{"formula": "TiAgZnSn", "sg": "P4mm", "xc": "PET-OMAD-S (machine-learned potential)", "remark": "without LO-TO splitting", "maximum zone-center phonon frequency (no LO-TO splitting) [cm⁻¹]": 231}
{"formula": "AlCuPtTa", "sg": "No. 216", "xc": "MACE-MPA-0 (machine-learned potential)", "remark": "without LO-TO splitting", "maximum zone-center phonon frequency (no LO-TO splitting) [cm⁻¹]": 258}
{"formula": "AgIr2Cu", "sg": "P4/mmm", "xc": "OFR2", "volume [Å3/atom]": 14.2}
{"formula": "rhombohedral elemental antimony", "sg": "No. 166", "case": "+1% biaxial strain in the (11-20) plane", "xc": "PBEsol", "volume [Å3/atom]": 30.3, "measured": "unstrained Sb (R-3m): volume 29.96 Å³/atom (4 K, diffraction)"}
{"formula": "Sn2Si3C3", "sg": "No. 6", "case": "+1% biaxial strain in the (100) plane", "xc": "r2SCAN", "a-axis length [Å]": 4.995, "unit-cell parameter b [Å]": 3.172, "c [Å]": 7.758, "D_calc [g/cc]": 4.849, "mean nearest-neighbor separation [Å]": 1.972, "shortest Sn–X distance (X in the first shell) [Å]": 2.349}
{"formula": "ordered Na2Se0.75S0.25", "sg": "No. 221", "xc": "PET-MAD-S 1.6+D3(BJ) (machine-learned potential)", "compression modulus [GPa]": 27}
{"formula": "ordered In0.75Al0.25Bi", "sg": "No. 6", "xc": "PBEsol", "softest optical mode frequency at q = 0 (negative if unstable) [cm⁻¹]": 15.14}
{"formula": "CaZn5Te6", "sg": "P3m1", "xc": "HSE06", "computed minimum direct band gap [eV]": 2.050}
{"formula": "Zn3HgS3Te", "sg": "No. 160", "case": "+1.6% uniaxial strain along [1-100], other dimensions held", "xc": "PET-MAD-S 1.6+D3(BJ) (machine-learned potential)", "E_strain [meV per atom]": 1.553, "applied uniaxial stress (σ > 0 for tension) [GPa]": 1.415}
{"formula": "SnAlLiS4", "sg": "No. 82", "xc": "HSE06", "volume [Å3/atom]": 23.5}
{"formula": "NiGe (nickel monogermanide)", "sg": "No. 194", "xc": "r2SCAN", "softest optical mode frequency at q = 0 (negative if unstable) [cm⁻¹]": 168.8}
{"formula": "IrRuSc2", "sg": "No. 123", "xc": "r2SCAN", "intraband plasma frequency ωp (isotropic average) [eV]": 6.274, "ωp (basal plane) [eV]": 6.192, "ωp ∥ c [eV]": 6.433, "ρ × λ (directional average) [10⁻¹⁶ Ω m²]": 9.892, "resistivity–mean free path product in the basal plane [10⁻¹⁶ Ω m²]": 9.856, "ρλ figure of merit for c-axis transport [10⁻¹⁶ Ω m²]": 9.964}
{"formula": "Rb2PbCd2Se4", "sg": "C2/m", "xc": "PBEsol", "compression modulus [GPa]": 25}
{"formula": "rock-salt columbium carbide", "sg": "No. 225", "case": "+0.75% uniaxial strain along [111]", "xc": "MEAM (force field)", "E_strain [meV per atom]": 0.923, "applied uniaxial stress (σ > 0 for tension) [GPa]": 3.337}
{"formula": "tetragonal silver tetraiodocadmate", "sg": "No. 121", "xc": "B3LYP+SOC", "computed minimum direct band gap [eV]": 2.865}
{"formula": "GaInCuAuTeSe3", "sg": "No. 1", "xc": "PBEsol", "volume [Å3/atom]": 25.4}